Calculated properties

* NaCuSe (P63/mmc): vdW-DF3-opt2 bulk modulus B 43 GPa
* ordered Mg0.5Cd0.5Se (I-42d): GGA-PBEsol bulk modulus B 50 GPa
* potassium lithium thallium phosphide (KLiTlP) (R3m): PBEsol+D3(BJ) bulk modulus B 28 GPa
* PuSe (Pm-3m): GGA-PBEsol bulk modulus B 87 GPa [measured: PuSe (Fm-3m): bulk modulus 98 GPa (high-pressure experiment)]
* ordered In0.25Al0.75Sb0.75As0.25 (P3m1): MACE-MPA-0 (machine-learned potential) bulk modulus B 49 GPa
* magnesium gadolinium oxide (MgGd3O) (R-3m): r²SCAN bulk modulus B 68 GPa
* CsH3Cd2S2O10 (C2/m), on the lattice of CsH3Cu2S2O10: SevenNet-0 (machine-learned potential) bulk modulus B 26 GPa
* RbKZnS (F-43m): AM05 bulk modulus B 19 GPa
* Al4NPAs2 (P-4m2): GFN1-xTB (tight binding) bulk modulus B 69 GPa
* molybdenum ruthenium cobalt silicide (MoRuCoSi3) (Pmm2): PET-OMat-S (machine-learned potential) bulk modulus B 176 GPa
* Fe-Co-Pt-Ni compound Fe3Co2Pt6Ni (Amm2): PET-OMat-S (machine-learned potential) bulk modulus B 115 GPa
* Ac2NOCl (P3m1): SG4 bulk modulus B 64 GPa
* CsAsCl6 (F-43m), on the lattice of CsVCl6: r²SCAN bulk modulus B 8 GPa
* CaFeN3 (Cmcm): PET-OMat-S (machine-learned potential) bulk modulus B 98 GPa
* tantalum phosphide (TaP) (P-6m2): GGA-PBEsol bulk modulus B 216 GPa [measured: TaP (I41md): bulk modulus 225 GPa (synchrotron XRD in a diamond anvil cell)]
* yttrium scandium gallium carbide (YSc2GaC) (P4/mmm): GGA-PBEsol bulk modulus B 99 GPa
* ScSiO (R-3m): SevenNet-0 (machine-learned potential) bulk modulus B 118 GPa
* cobalt palladium tin antimonide (Co6Pd2Sn3Sb) (Pmm2): MACE-MPA-0 (machine-learned potential) bulk modulus B 110 GPa
* HgAu2SiS3Se (Cm): GGA-PBEsol (remark: doubtful) bulk modulus B 33 GPa
* Ir7Ga (Fm-3m): rev-vdW-DF2 bulk modulus B 333 GPa
* ordered Cd0.5Zn0.5S0.25Te0.75 (R3m): r²SCAN bulk modulus B 47 GPa
* CsTlCu2Cl4 (I222): PET-MAD-S 1.6+D3(BJ) (machine-learned potential) bulk modulus B 14 GPa
* Hf3GeO8 (I-42m): HSE06 bulk modulus B 229 GPa
* Fe-Pd-Pt-Ni compound Fe3PdPtNi7 (Pmmm): r²SCAN bulk modulus B 211 GPa
* titanium niobium boride (Ti2NbB4) (Immm): PET-MAD-S 1.6 (machine-learned potential) bulk modulus B 206 GPa
* Lu3CAs (Cmcm): PET-OMat-S (machine-learned potential) bulk modulus B 89 GPa
* SbBr3 (P-31m): rVV10 bulk modulus B 14 GPa
* Ru-Ni-Al compound Ru4NiAl5 (C2/m): SevenNet-l3i5 (machine-learned potential) bulk modulus B 211 GPa
* Pd-Au-Cu-Sn compound Pd4AuCuSn4 (Pm): GGA-PBEsol bulk modulus B 124 GPa
* rock-salt PbTe (Fm-3m): LDA bulk modulus B 49 GPa [measured: bulk modulus 41 GPa (rock-salt)]
* LiCdInTe2Se (P1), P1 order with 56% unlike pairs: GGA-PBEsol bulk modulus B 31 GPa
* Sn2TeS6 (P-31m): rev-vdW-DF2 bulk modulus B 32 GPa